DFT results

HfZrSi$_4$C$_6$ (No. 8)
functional: QSGW
calculated min. direct gap: 1.235 eV

LaFeNb$_2$O$_7$Br (No. 123)
functional: v2-sregTM
average DOS within approximately ±0.4 eV of the Fermi level: 0.136 states/eV per atom
near-E$_F$ spin polarization: -55.61 %
maximum spin magnetic moment on a single atom: 3.566 μ_B

GdC2 (C2/c)
functional: DFT (PBEsol)
B$_0$: 100 GPa

TaNb$_2$As$_3$ (No. 71), at 3 GPa
functional: r2SCAN meta-GGA
average DOS within approximately ±0.2 eV of the Fermi level: 0.725 states/eV per atom

Ga$_8$P$_7$Sb (No. 121), -0.8% biaxial strain in the (001) plane
functional: GFN1-xTB (tight binding)
volume: 23 Å³/atom

PbZnTe$_2$ (No. 156)
functional: HSE06 hybrid DFT
calculated energy band gap: 1.1 eV

Al$_3$GaN$_4$ (No. 156)
functional: HSE06 hybrid DFT
calculated min. direct gap: 4.722 eV
measured: Al0.75Ga0.25N (alloy, wurtzite, P63mc): band gap 5.25 eV (film, 300 K, deep-UV photoluminescence)

LuBiAl$_2$O$_6$ (No. 123)
functional: r2SCAN0
calculated energy band gap: 5.4 eV